Computed values

With PBE, we obtain for berlinite AlPO4 (P3221) an a-axis length of 5.058 Å, a c of 11.18 Å, a density ρ of 2.453 g cm⁻³, a mean NN distance of 1.585 Å, a shortest O–neighbor distance in the first coordination shell of 1.549 Å and a longest O–X distance (X = first-shell neighbor) of 1.551 Å. Experimentally, AlPO4 (P3221) has a = 4.948, c = 10.95 Å (trigonal alpha-berlinite (alpha-quartz type), powder XRD) and a density of 2.63 g/cm³ (berlinite (trigonal), from lattice parameters).
With PBEsol, we obtain for orthorhombic NiCu3 (Cmmm, orthorhombic) an a-axis length of 2.642 Å, a unit-cell parameter b of 4.098 Å, a c of 8.209 Å, a density ρ of 9.316 g cm⁻³ and a mean NN distance of 2.423 Å.
Calculations on Ag2Nb2O3Se3 (R3) with PBE yield an a-axis length of 6.260 Å, a c of 16.16 Å, a density ρ of 6.234 g cm⁻³, a mean NN distance of 2.250 Å, a shortest Nb–neighbor distance in the first coordination shell of 1.953 Å and a longest Nb–X distance (X = first-shell neighbor) of 1.967 Å.
Calculations on monoclinic SnSiO4 (P2, monoclinic) with PBE yield an a-axis length of 5.853 Å, a unit-cell parameter b of 5.143 Å, a c of 9.484 Å, a density ρ of 3.679 g cm⁻³, a mean NN distance of 1.724 Å and an angle between the a and c axes of the conventional cell of 91.58 deg.
Calculations on monoclinic NiCu4 (C2/m, monoclinic) with LDA yield an a-axis length of 8.207 Å, a unit-cell parameter b of 2.476 Å, a c of 6.066 Å, a density ρ of 9.687 g cm⁻³, a mean NN distance of 2.459 Å and an angle between the a and c axes of the conventional cell of 119.5 deg.
Calculations on trigonal WV3N4 (P-3m1, trigonal) with PBEsol yield an a-axis length of 2.749 Å, a c of 10.76 Å, a density ρ of 9.258 g cm⁻³ and a mean NN distance of 2.064 Å.
With PBEsol, we obtain for Ga2BC2 (I4/mmm) an a-axis length of 3.264 Å, a c of 10.13 Å, a density ρ of 5.361 g cm⁻³ and a mean NN distance of 1.691 Å.
With PBE, we obtain for orthorhombic PdNi6AuIn4 (Pmm2, orthorhombic) an a-axis length of 4.419 Å, a unit-cell parameter b of 5.192 Å, a c of 8.880 Å, a density ρ of 9.085 g cm⁻³, a mean NN distance of 2.569 Å and a shortest Pd–neighbor distance in the first coordination shell of 2.542 Å.
Calculations on rutile TiO2 (P42/mnm, tetragonal) (-0.5% (001) biaxial strain) with r2SCAN yield an a-axis length of 4.574 Å, a c of 2.963 Å, a density ρ of 4.279 g cm⁻³, a mean NN distance of 1.948 Å, a shortest O–neighbor distance in the first coordination shell of 1.948 Å and a longest O–X distance (X = first-shell neighbor) of 1.969 Å. Measurements on unstrained TiO2 (rutile, P42/mnm) find a = 4.593, c = 2.961 Å and a density of 4.26 g/cm³ (white pigment).
With PBEsol, we obtain for orthorhombic TaNbAsP (Imm2, orthorhombic) (ε_[100] = +3%, uniaxial) an a-axis length of 3.462 Å, a unit-cell parameter b of 3.348 Å, a c of 11.39 Å, a density ρ of 9.551 g cm⁻³, a mean NN distance of 2.554 Å and a shortest P–neighbor distance in the first coordination shell of 2.531 Å.
Calculations on tetragonal Ni4AgCuSn2 (P4/mmm, tetragonal) with PBEsol yield an a-axis length of 4.136 Å, a c of 6.301 Å, a density ρ of 9.914 g cm⁻³, a mean NN distance of 2.575 Å, a shortest Ag–neighbor distance in the first coordination shell of 2.653 Å and a longest Ag–X distance (X = first-shell neighbor) of 3.151 Å.
With PBEsol, we obtain for cubic MgZnAl4O8 (F-43m, cubic) an a-axis length of 8.105 Å, a density ρ of 4.062 g cm⁻³ and a mean NN distance of 1.924 Å.